Calculated properties

According to GGA-PBEsol, LuFe₆Ge₃Si₃ [P6̄m2] has an a of 4.936 Å, a c lattice constant of 7.805 Å, a crystal density of 8.188 g cm⁻³, an average nearest-neighbour interatomic distance of 2.426 Å, a minimum distance from Lu to its nearest neighbors of 2.690 Å and a first-shell Lu bond distance (max.) of 3.129 Å. According to PET-OMAD-S (machine-learned potential), purple plague (AuAl₂) (uniaxial strain ε = -1% along [111]) has a lowest q = 0 optical phonon frequency ν_opt (minus sign if imaginary) of 222.0 cm⁻¹. At the PET-OMAD-S+D3(BJ) (machine-learned potential) level, NaLiSe [F4̄3m] (ε_biax = -2.25% in the (001) plane, all other strains zero) shows a strain-induced change in total energy of 5.383 meV atom⁻¹ and an average in-plane stress (σ_xx + σ_yy)/2 (tensile > 0) of -1.890 GPa. At the MACE-MPA-0 (machine-learned potential) level, InScO3 [R3c] shows an atomic volume of 12.6 Å³/atom. According to GGA-PBE, MoCo3 [Pm-3m] (on the lattice of NbCo3) has a density of electronic states g(E) within roughly 0.2 eV on either side of the Fermi level of 0.864 states/eV per atom, a Fermi-surface average of v_F of 2.293 10⁵ m/s, a spin polarization ratio near the Fermi energy of -8.12 % and a largest on-site spin moment of 0.283 Bohr magnetons. At the SCAN level, HfNb₃O₈ [C2/m] shows a density of electronic states g(E) within roughly 0.4 eV on either side of the Fermi level of 0.532 states/eV per atom. According to r²SCAN+D3(BJ), HfZrTi₂S₈ [P2/m] has a formation energy per atom of -1.70 eV atom⁻¹. At the GGA-PBE level, tetragonal dimanganese antimonide (ε_biax = -2.4% in the (001) plane, all other strains zero) shows a net spin moment of 0.00 μ_B/atom. Measurements on Mn2Sb (P4/nmm) find a net moment of 0.58 μB/atom (roughly, on a bulk sample). According to GGA-PBE, Al₂GeSiO₇ [Cm] (under biaxial strain of -0.5% in the (001) plane) has a strain-induced change in total energy of 0.437 meV atom⁻¹ and an average in-plane stress (σ_xx + σ_yy)/2 (tensile > 0) of -1.286 GPa. At the MACE-MPA-0 (machine-learned potential) level, a two-dimensional crystal of BiSbTe₃ (remark: without LO-TO splitting) shows a highest-frequency Γ mode without LO–TO splitting of 171 cm⁻¹. According to GGA-PBEsol, InAlGa2As2Bi2 [Pm] (+3.6% shear strain between [001] and [010]) has an average nearest-neighbour interatomic distance of 2.551 Å, a minimum distance from Al to its nearest neighbors of 2.474 Å and a first-shell Al bond distance (max.) of 2.739 Å. According to SevenNet-l3i5 (machine-learned potential), ordered In₀.₂Ga₀.₈As [I4̄m2] (under biaxial strain of -1% in the (110) plane) has a strain-induced change in total energy of 1.332 meV atom⁻¹ and an average in-plane stress (σ_xx + σ_yy)/2 (tensile > 0) of -0.860 GPa. According to LDA, ScNi3 [Pm-3m] has a density of electronic states g(E) within roughly 0.2 eV on either side of the Fermi level of 1.234 states/eV per atom, a Fermi-surface average of v_F of 1.954 10⁵ m/s and a largest on-site spin moment of 0.001 Bohr magnetons. At the LAK level, Hf₂ZrGeO₈ [Cmmm] (remark: doubtful: it includes the strain energy of another functional's geometry) shows a formation energy per atom of -3.34 eV atom⁻¹. According to LDA, PbLa₂HfO₆ [P2₁/c] has a crystal density of 8.458 g cm⁻³, an average nearest-neighbour interatomic distance of 2.154 Å, an a of 5.754 Å, a b of 6.174 Å, a c lattice constant of 10.08 Å and an angle β between the conventional lattice vectors a and c of 123.6 degrees. According to MACE-MPA-0 (machine-learned potential), Li₂MgNb₂O₇ [I4/mmm] has a formation energy per atom of -2.48 eV atom⁻¹. According to LDA, cesium thallium trichloride [Fm3̄m] (remark: doubtful: the gap is so narrow that the bands may be inverted) has a hole effective mass (harmonic mean over directions) of 0.469 mₑ. According to rigid-ion Morse (force field), MnGeO3 [R3c] (remark: not the ground state; doubtful) has a K_0 of 211 GPa. According to GGA-PBE, Fe7Ru [Im-3m] has a density of electronic states g(E) within roughly 0.2 eV on either side of the Fermi level of 1.010 states/eV per atom, a spin polarization ratio near the Fermi energy of 42.03 % and a largest on-site spin moment of 2.384 Bohr magnetons. According to MACE-MPA-0 (machine-learned potential), ScAgO₃ [P6₃cm] (remark: without LO-TO splitting) has a highest-frequency Γ mode without LO–TO splitting of 582 cm⁻¹. At the rev-vdW-DF2 level, Si₄C₃Ge [P3m1] shows a formation energy per atom of 0.03 eV atom⁻¹. According to GW (G0W0 from LDA), SrAlGeH [P3m1] has a calculated min. direct gap of 1.574 eV. According to PBE+D3(BJ), WSTe [R3m] has a K_0 of 61 GPa. According to HSE06@PBE, Ba2LaAg5O6 [C2/m] has a calculated min. direct gap of 2.337 eV.